BaZn2GeSi (I4mm, tetragonal) / PBEsol / mean atomic volume 20.3 A^3/atom
CoSi2 (I4/mcm) / LDA / mean atomic volume 11.7 A^3/atom [lab value: CoSi2 (Fm-3m): volume 12.87 Å³/atom (diffraction)]
Bi2Te2O7 (C2/m, monoclinic), uniaxial [100] strain of +2% / PET-MAD-S 1.6+D3(BJ) (machine-learned potential) / mean atomic volume 16.2 A^3/atom
NbWRuC3 (Amm2) / LAK / mean atomic volume 10.7 A^3/atom
NaLiAl2Te4 (I-4) / r2SCAN+D3(BJ) / mean atomic volume 31.6 A^3/atom
SnSi2Ge3 (Cm, monoclinic), ε_biax = +2% in the (001) plane / r²SCAN / mean atomic volume 24.2 A^3/atom
Li3PS3 (R3m) / r²SCAN / mean atomic volume 18.2 A^3/atom
K3BiTe4 (I-43m, cubic) / PET-OMat-S (machine-learned potential) / mean atomic volume 39.3 A^3/atom
AgInSe2 (Pmn21, orthorhombic) / r²SCAN / mean atomic volume 28.4 A^3/atom [lab value: AgInSe2 (I-42d): volume 27.27 Å³/atom (diffraction)]
GeSi11C2 (R3m, rhombohedral), uniaxial [0001] strain of -2.4% / r²SCAN / mean atomic volume 17.2 A^3/atom
MgInBi (F-43m) / HSEsol / mean atomic volume 28.4 A^3/atom
InMnP (P4/nmm) / SOGGA / mean atomic volume 15.1 A^3/atom
α-Ti (P63/mmc), -1% uniaxial strain along [11-20] / PBEsol / mean atomic volume 16.7 A^3/atom [lab value: unstrained Ti (P63/mmc): volume 17.66 Å³/atom (diffraction)]
K4Pb2BiSb3 (Cm, monoclinic) / PBEsol / mean atomic volume 41.1 A^3/atom
Pd2CuAs (Fm-3m, cubic) / r2SCAN-L / mean atomic volume 14.7 A^3/atom
CaAlNbIr2 (I-4m2, tetragonal) / PET-OMat-S (machine-learned potential) / mean atomic volume 19.6 A^3/atom
Mo3WO12 (P1, triclinic) / PET-MAD-S 1.6 (machine-learned potential) / mean atomic volume 13.3 A^3/atom
4H-Ag (P63/mmc), +1% biaxial strain in the (0001) plane / r2SCAN-L / mean atomic volume 18.0 A^3/atom [lab value: unstrained Ag (P63/mmc): volume 18.04 Å³/atom (diffraction)]
SiSn (P-6m2, hexagonal), at 3 GPa / LDA / mean atomic volume 25.1 A^3/atom
orthorhombic CsPbBr3, uniaxial [001] strain of +1.6% / r²SCAN / mean atomic volume 38.8 A^3/atom [lab value: unstrained CsPbBr3 (Pnma): volume 39.66 Å³/atom (293 K, diffraction)]
orthorhombic NiGe (Pnma, orthorhombic), uniaxial [010] strain of +1.5% / SevenNet-0 (machine-learned potential) / mean atomic volume 13.7 A^3/atom [lab value: unstrained NiGe (Pnma): volume 13.40 Å³/atom (diffraction)]
Mo3Ag (Immm, orthorhombic) / EAM (force field) (remark: doubtful: it relaxed to a cell whose proportions differ from the given one's by over 8%) / mean atomic volume 16.3 A^3/atom
zinc-blende GaN / rVV10 / mean atomic volume 12.0 A^3/atom [lab value: GaN (P63mc): volume 11.52 Å³/atom (diffraction)]
Zr4CN3 (I4/mmm, tetragonal) / PET-OMat-S (machine-learned potential) / mean atomic volume 12.4 A^3/atom
HfZrGa (P4/nmm, tetragonal) / PBEsol / mean atomic volume 19.8 A^3/atom
Al3PAs2 (Cmc21, orthorhombic) / PBEsol / mean atomic volume 22.0 A^3/atom
CoSnPb (Ima2, orthorhombic) / HSE06 / mean atomic volume 19.0 A^3/atom
CoNi (Pm-3m) / r²SCAN / mean atomic volume 11.0 A^3/atom
Cu2ZrP2 (P-3m1, trigonal), uniaxial [0001] strain of +3% / LDA / mean atomic volume 14.9 A^3/atom
BSe (R-3m, rhombohedral) / rVV10 / mean atomic volume 16.7 A^3/atom
AlGaN2 (Pmc21, orthorhombic) / PBEsol / mean atomic volume 10.9 A^3/atom
TaV2MoO6 (R3, rhombohedral), at 5 GPa / r²SCAN (remark: doubtful) / mean atomic volume 10.7 A^3/atom